According to DFT-r2SCAN, Bi11 Cd6 Mg9 Pm1 (space group R3m, rhombohedral) has a volume of 28.7 Å³ per atom.
At the DFT-r2SCAN level, As2 Au1 Pr1 (space group Cmce, orthorhombic) shows a density of 9.16 g/cm³, an energy above competing phases of 39 meV/atom and a states at Fermi level of 0.16 per eV per atom.
Experiment gives La1 N1 (rock salt, Fm-3m) a formation enthalpy of -302 kJ/mol. According to DFT-PBE, La1 N1 (space group P63/mmc, hexagonal) has a formation energy of -1.25 eV per atom.
According to r²SCAN+rVV10, PbCeCl6 (space group P-31c) has a density of 3.87 g/cm³, an energy above competing phases of 43 meV/atom and a cohesive energy of 3.86 eV/atom.
According to PBEsol+DMFT at 600 K, LuCrO3 (space group Pnma) (double counting: following, kelvin: 600) has a magnetic ions' share of the states at the poorer edge of the gap by DMFT, taken as 0 if there is no gap or a wide band sets it of 74 %.
According to DFT-PBE, Mn1 Pd1 Si1 Sr2 (space group Cmcm, orthorhombic) has a density of 4.85 g/cm³, an energy above competing phases of 83 meV/atom, a cohesive energy of 3.49 eV/atom and a states at Fermi level of 0.43 per eV per atom.
According to r²SCAN+U+rVV10, Cl4 Cs1 Mn1 (space group Cmcm, orthorhombic) (remark: the magnetic order is undecided) has a largest atomic moment of 3.85 μB, a magnetisation of 0.26 T, a size of the spin polarisation at Fermi level of 100 % and a lead of parallel spins over the best other order of 3.5 meV per magnetic atom.
According to PBEsol+DMFT at 600 K with a fixed double counting, Ga3 La1 Mn1 (space group I-4m2, tetragonal) (double counting: fixed, kelvin: 600) has a magnetic ions' share of the states at the poorer edge of the gap by DMFT, taken as 0 if there is no gap or a wide band sets it of 0.0 %.
According to DFT-r2SCAN, GdTe2 (space group Pbcm) has a largest atomic moment of 7.04 μB, a magnetisation of 0.00 T, a size of the spin polarisation at Fermi level of 0.0 % and a lead of parallel spins over the best other order of -1 meV per magnetic atom.
Experimentally, Al1 Li1 O2 (phase not stated) has a density of 2.55 g/cm³. According to DFT-r2SCAN, Al1 Li1 O2 (space group P4/nmm, tetragonal) has a density of 3.35 g/cm³ and a cohesive energy of 5.35 eV/atom.
According to r²SCAN+rVV10, Cl3 K2 Tl1 (space group Immm, orthorhombic) has a formation energy of -1.92 eV per atom.
According to DFT-r2SCAN, Ac1 Bi1 Te1 (space group Pnma, orthorhombic) has a formation energy of -1.39 eV per atom.
At the DFT-r2SCAN level, F1 Gd1 Se1 (space group P4/nmm, tetragonal) shows a volume of 18.3 Å³ per atom.
At the DFT-r2SCAN level, Al1 Cs1 H2 (space group Cmcm, orthorhombic) shows a volume of 23.9 Å³ per atom.
As measured, Ba2 Bi1 O6 Ta1 (R-3) has a band gap of 3.2 eV (film, 40 nm, optical absorption). At the an optimally tuned hybrid with spin-orbit coupling level, Ba2 Bi1 O6 Ta1 (space group R-3, rhombohedral) shows a computed band gap of 3.36 eV.
According to DFT-r2SCAN, KRuP (space group P4/nmm) has a shear modulus of 14 GPa and a Young's modulus of 33 GPa.